DFT results

Task: estimate the r2SCAN meta-GGA result for Y4SbO4(PO4)3 in P1 (no spin).
Answer: atomic volume 11.9 Å³ per atom

Q: What does r2SCAN meta-GGA give for Mn6RhPt in #123?
A: The atomic volume is 14.2 Å³ per atom.

Q: What does HSE06 hybrid DFT give for CuGeAsS in #160?
A: The atomic volume is 20.3 Å³ per atom.

Q: What does r2SCAN+rVV10 give for CrOCl in Pmmn?
A: The atomic volume is 15.7 Å³ per atom.

Task: estimate the r2SCAN meta-GGA result for CuPt-type PdAg.
Answer: atomic volume 15.9 Å³ per atom

Task: estimate the r2SCAN0 result for Ba24TiSi7O40 in #119.
Answer: atomic volume 16.6 Å³ per atom

Q: What does r2SCAN meta-GGA give for Hf3TaC4 in #166?
A: The atomic volume is 12.1 Å³ per atom.

Task: estimate the r2SCAN+rVV10 result for Ag2AlBSe4 in #82.
Answer: atomic volume 21.5 Å³ per atom

Task: estimate the r2SCAN meta-GGA result for Y2FeCo2 in #71.
Answer: atomic volume 18.1 Å³ per atom

Task: estimate the rev-vdW-DF2 result for scandium chloride in #148.
Answer: atomic volume 25.6 Å³ per atom
In experiments on ScCl3 (R-3), the volume is 26.11 Å³/atom (293 K, diffraction).

Task: estimate the r2SCAN+rVV10 result for FeTa2S6 in #162.
Answer: atomic volume 19.7 Å³ per atom

Task: estimate the r2SCAN meta-GGA result for Zr2Co3Ga in #194.
Answer: atomic volume 14.7 Å³ per atom

Task: estimate the r2SCAN+rVV10 result for mercury indium sulfide in #227.
Answer: atomic volume 23.1 Å³ per atom
Experiment gives it a volume of 22.57 Å³/atom (diffraction).

Q: What does r2SCAN meta-GGA give for Hg5TeSe4 in I-4m2?
A: The atomic volume is 30.7 Å³ per atom.

Task: estimate the r2SCAN meta-GGA result for Nb6OsPd in I4/mmm.
Answer: atomic volume 16.9 Å³ per atom

Task: estimate the r2SCAN meta-GGA result for Sr2PdO3 in #71.
Answer: atomic volume 15.1 Å³ per atom
When Sr2PdO3 (Immm) is measured, the volume is 15.10 Å³/atom (diffraction).

Task: estimate the r2SCAN meta-GGA result for PbCu7Sb8F48 in #225.
Answer: atomic volume 17.2 Å³ per atom

Task: estimate the r2SCAN+rVV10 result for LiSbTe2 in #166.
Answer: atomic volume 28.1 Å³ per atom

Q: What does r2SCAN+rVV10 give for In2GeS in I-42d?
A: The atomic volume is 27.4 Å³ per atom.

Q: What does r2SCAN+rVV10 give for Rb3Br2Cl in #139?
A: The atomic volume is 38.5 Å³ per atom.

Q: What does r2SCAN+rVV10 give for In2SbSe in #141?
A: The atomic volume is 26.0 Å³ per atom.

Q: What does r2SCAN meta-GGA give for Zr3PSe3 in P21/m?
A: The atomic volume is 22.3 Å³ per atom.

Q: What does r2SCAN meta-GGA give for Bi2TeS2 in #160?
A: The atomic volume is 29.9 Å³ per atom.

Task: estimate the r2SCAN meta-GGA result for RuPt8 in #139.
Answer: atomic volume 15.3 Å³ per atom